[PET-OMat-S+D3(BJ) (machine-learned potential)] Al3As2Sb [P3m1, No. 156], biaxial ε∥ = -4.5%, (11-20) plane: volume = 23.5 Å³/atom
[PBE0] zinc-blende CdSe [F-43m]: computed band gap = 1.91 eV; vs measured: band gap 1.7 eV (zincblende, 300 K)
[DFT (PBEsol)] inverse Heusler RuMn2Si [F-43m, No. 216] (remark: doubtful): lattice constant a = 5.730 Å, density = 8.437 g/cm³, mean distance to the nearest neighbour = 2.481 Å; vs measured: a = 5.826 Å
[PBE+D3] CdSnO2, sheet (remark: doubtful): ionization energy = 3.60 eV
[DFT (PBE)] Al4WTi [Amm2, No. 38]: lattice constant a = 4.049 Å, lattice constant b = 3.852 Å, lattice constant c = 11.96 Å, density = 6.048 g/cm³, mean distance to the nearest neighbour = 2.689 Å
[DFT (PBEsol)] Mn5S8 [C2/m]: net moment = 0.14 μB/atom
[PET-MAD-S 1.6 (machine-learned potential)] SnIn6Au2 [P-3m1, No. 164], P-3m1 atomic arrangement with 17% mixed pairs: energy of formation = -0.18 eV/atom
[PW91] GeSSe, sheet (remark: doubtful): electron affinity = 5.61 eV
[r2SCAN meta-GGA] Cu3Ni4Co3 [P3m1, No. 156], biaxial ε∥ = +2%, (0001) plane: density of states within about 0.2 eV of the Fermi level = 0.777 states/eV per atom, largest spin moment on one atom = 2.031 μB, energy relative to the unstrained cell = 11.69 meV/atom, mean in-plane stress, positive in tension = 7.963 GPa
[r2SCAN meta-GGA] ordered W0.375Mo0.625N [P3m1, No. 156], under uniaxial strain of +2.4% in the [0001] direction, other dimensions fixed: mean distance to the nearest neighbour = 2.170 Å, shortest distance from N to its first shell of neighbours = 2.135 Å, longest distance from N to its first shell of neighbours = 2.304 Å
[DFT (PBE)] InCd2N [Cmcm, No. 63]: density of states within about 0.2 eV of the Fermi level = 0.262 states/eV per atom
[DFT (PBEsol)] InBaAs [P3m1, No. 156]: density = 5.668 g/cm³, mean distance to the nearest neighbour = 2.964 Å, lattice constant a = 4.462 Å, lattice constant c = 5.558 Å, mean distance from the Ba site to its 6 nearest neighbours = 3.386 Å